First-principles data

According to r2SCAN+D3(BJ), monoclinic C6H5NO3 (P21/m) (at 1 GPa) has a lattice constant a of 6.679 Å, a lattice constant b of 5.715 Å, a lattice constant c of 7.692 Å, a density of 1.705 g/cm³ and a mean distance to the nearest neighbour of 1.143 Å. According to GGA-PBEsol, cubic MnPtNiSn (F-43m) (at 4 GPa) has a lattice constant a of 6.144 Å, a density of 12.24 g/cm³, a mean distance to the nearest neighbour of 2.660 Å and a mean distance from the Sn site to its 8 nearest neighbours of 2.660 Å. According to HSE, rhombohedral LuAlB2O6 (R-3) (+0.8% biaxial strain in the (0001) plane) has a lattice constant a of 4.714 Å, a lattice constant c of 15.01 Å, a density of 5.512 g/cm³, a mean distance to the nearest neighbour of 1.522 Å, a shortest distance from B to its first shell of neighbours of 1.378 Å and a longest distance from B to its first shell of neighbours of 1.378 Å. According to HSE, tetragonal MgZnGeSiAs4 (I-4) has a lattice constant a of 5.771 Å, a lattice constant c of 11.09 Å, a density of 4.408 g/cm³, a mean distance to the nearest neighbour of 2.418 Å, a shortest distance from Si to its first shell of neighbours of 2.366 Å and a longest distance from Si to its first shell of neighbours of 2.366 Å. At the r²SCAN level, triclinic Pt6Cu8SnPb (P-1) (-0.5% biaxial strain in the (001) plane) shows a lattice constant a of 4.656 Å, a lattice constant b of 7.154 Å, a lattice constant c of 7.310 Å, a density of 14.57 g/cm³, a mean distance to the nearest neighbour of 2.622 Å and a shortest distance from Pt to its first shell of neighbours of 2.566 Å. At the r²SCAN level, tetragonal ordered Ga0.5Al0.5Se (I4/mcm) shows a lattice constant a of 7.846 Å, a lattice constant c of 6.187 Å, a density of 4.441 g/cm³ and a mean distance to the nearest neighbour of 2.575 Å. At the HSE level, BeMg2SeTe2 (Imm2) (-2.4% biaxial strain in the (010) plane) shows a lattice constant a of 4.066 Å, a lattice constant b of 13.15 Å, a lattice constant c of 5.910 Å, a density of 4.119 g/cm³, a mean distance to the nearest neighbour of 2.445 Å and a shortest distance from Te to its first shell of neighbours of 2.432 Å. At the GGA-PBEsol level, monoclinic DyHO2 (P21/m) shows a lattice constant a of 4.264 Å, a lattice constant b of 3.614 Å, a lattice constant c of 5.929 Å, a density of 7.498 g/cm³, a mean distance to the nearest neighbour of 1.617 Å and a β of the conventional cell of 108.6 °. In the lab, it shows a density of 7170 kg/m³ (monoclinic). At the GGA-PBEsol level, cubic Sc2PdZn (Fm-3m) shows a lattice constant a of 6.573 Å, a density of 6.122 g/cm³ and a mean distance to the nearest neighbour of 2.846 Å. According to r²SCAN, monoclinic Mg2Ta2O7 (C2/m) (-1% uniaxial strain along [100]) has a lattice constant a of 6.487 Å, a lattice constant b of 8.809 Å, a lattice constant c of 5.306 Å, a density of 5.834 g/cm³, a mean distance to the nearest neighbour of 1.895 Å and a shortest distance from Mg to its first shell of neighbours of 2.007 Å. According to r²SCAN, tetragonal Ag5FCl4 (I4/mmm) has a lattice constant a of 8.997 Å, a lattice constant c of 5.266 Å, a density of 5.455 g/cm³, a mean distance to the nearest neighbour of 2.536 Å, a shortest distance from F to its first shell of neighbours of 2.434 Å and a longest distance from F to its first shell of neighbours of 2.633 Å. According to r²SCAN, Co4PtRh3 (R3m) (at 10 GPa) has a lattice constant a of 2.607 Å, a lattice constant c of 50.01 Å, a density of 12.51 g/cm³, a mean distance to the nearest neighbour of 2.487 Å, a shortest distance from Pt to its first shell of neighbours of 2.607 Å and a longest distance from Pt to its first shell of neighbours of 2.795 Å. At the HSE level, trigonal CaCu2S2 (P-3m1) shows a lattice constant a of 3.933 Å, a lattice constant c of 6.520 Å, a density of 4.397 g/cm³ and a mean distance to the nearest neighbour of 2.484 Å. In experiments on CaCu2S2 (P-3m1), a = 3.94, c = 6.523 Å (single crystal, single-crystal X-ray diffraction). At the r²SCAN level, rhombohedral Ga4AsBi3 (R3m) shows a lattice constant a of 4.375 Å, a lattice constant c of 42.91 Å, a density of 6.870 g/cm³ and a mean distance to the nearest neighbour of 2.635 Å. According to r²SCAN, monoclinic V2GeO6 (C2/m) (no spin) has a lattice constant a of 13.85 Å, a lattice constant b of 2.831 Å, a lattice constant c of 4.598 Å, a density of 4.984 g/cm³ and a mean distance to the nearest neighbour of 1.851 Å. According to r²SCAN, fcc Ni has a lattice constant a of 3.478 Å, a density of 9.267 g/cm³, a mean distance to the nearest neighbour of 2.459 Å, a shortest distance from Ni to its first shell of neighbours of 2.459 Å and a longest distance from Ni to its first shell of neighbours of 2.459 Å. Measurements on Ni (Fm-3m) find a = 3.52 Å and a density of 8.91 g/cm³ (fcc, 298 K).